1. orthorhombic Ir5 Mo1 (#65), at a pressure of 8 GPa: GGA-PBEsol (remark: without LO-TO splitting) highest phonon wavenumber at q = 0 (without LO–TO splitting) 241 cm-1
2. monoclinic germania (#14): GGA-PBEsol (remark: without LO-TO splitting) highest phonon wavenumber at q = 0 (without LO–TO splitting) 917 cm-1; vs measured: GeO2 (rutile-type, P42/mnm): highest zone-centre phonon 873 cm⁻¹ (300 K, micro-Raman spectroscopy)
3. rhombohedral tungsten disulphide, uniaxially strained by -1.6% along [11̄00]: GFN1-xTB (tight binding) (remark: doubtful: it relaxed to a cell whose proportions differ from the given one's by over 8%; without LO-TO splitting) highest phonon wavenumber at q = 0 (without LO–TO splitting) 449 cm-1; vs measured: unstrained WS2 (P63/mmc): highest zone-centre phonon 438.3 cm⁻¹ (powder, 300 K, infrared reflectance)
4. rhombohedral Ba2 Co1 Ga1 (#160): GGA-PBEsol (remark: without LO-TO splitting) highest phonon wavenumber at q = 0 (without LO–TO splitting) 201 cm-1